With PBEsol, we obtain for monoclinic Ru₂O₅ (C2/m, No. 12) a unit-cell edge length a of 9.475 Å, a unit cell dimension b of 3.832 Å, a cell length c of 5.977 Å, a ρ of 5.327 g/cc, an average nearest-neighbor distance of 1.878 Å and a conventional unit cell angle β of 125.9 °.
Calculations on rhombohedral ZnCd₄S₂Se₃ (R3m, No. 160) (-2% biaxial strain in the (0001) plane) with HSE06 yield a unit-cell edge length a of 4.113 Å, a cell length c of 52.73 Å, a ρ of 5.262 g/cc, an average nearest-neighbor distance of 2.533 Å, a smallest first-neighbour distance of cadmium of 2.528 Å and a distance from cadmium to the furthest atom in its first coordination sphere of 2.642 Å.
With r2SCAN, we obtain for orthorhombic BaCaZnBi₂ (Cmc2₁, No. 36) (+1% biaxial strain in the (001) plane) a unit-cell edge length a of 4.818 Å, a unit cell dimension b of 18.79 Å, a cell length c of 7.475 Å, a ρ of 6.487 g/cc, an average nearest-neighbor distance of 3.083 Å and a smallest first-neighbour distance of calcium of 3.241 Å.
With r2SCAN, we obtain for monoclinic CsRb₂InBr₄ (P2/m, No. 10) (+3.6% uniaxial strain along [010]) a unit-cell edge length a of 8.416 Å, a unit cell dimension b of 5.098 Å, a cell length c of 8.453 Å, a ρ of 3.612 g/cc, an average nearest-neighbor distance of 3.433 Å and a smallest first-neighbour distance of rubidium of 3.393 Å.
With PBEsol, we obtain for hexagonal WTi₂C₂Si (P6₃/mmc, No. 194) a unit-cell edge length a of 3.055 Å, a cell length c of 17.46 Å, a ρ of 7.804 g/cc and an average nearest-neighbor distance of 2.195 Å.
Calculations on tetragonal Hf₃ZrGe₄Sb₄ (I4mm, No. 107) with r2SCAN yield a unit-cell edge length a of 5.384 Å, a cell length c of 17.25 Å, a ρ of 9.328 g/cc, an average nearest-neighbor distance of 2.832 Å, a smallest first-neighbour distance of hafnium of 2.865 Å and a distance from hafnium to the furthest atom in its first coordination sphere of 3.144 Å.
With HSE06+D3, we obtain for orthorhombic CuC₂N₃ (Cmcm, No. 63) (+2% biaxial strain in the (001) plane) a unit-cell edge length a of 3.649 Å, a unit cell dimension b of 6.344 Å, a ρ of 2.389 g/cc, an average nearest-neighbor distance of 1.290 Å, a smallest first-neighbour distance of nitrogen of 1.163 Å and a distance from nitrogen to the furthest atom in its first coordination sphere of 1.280 Å. Experiment gives CuC2N3 (Cmcm) a = 3.563, b = 6.111, c = 15.259 Å (293 K, powder X-ray diffraction, on the paper's own axes).
With r2SCAN, we obtain for La2AlGa (C2) a unit-cell edge length a of 4.645 Å, a unit cell dimension b of 11.59 Å, a cell length c of 4.284 Å, a ρ of 5.394 g/cc, an average nearest-neighbor distance of 2.949 Å and an average nearest-neighbor distance around Ga (CN = 2) of 2.622 Å.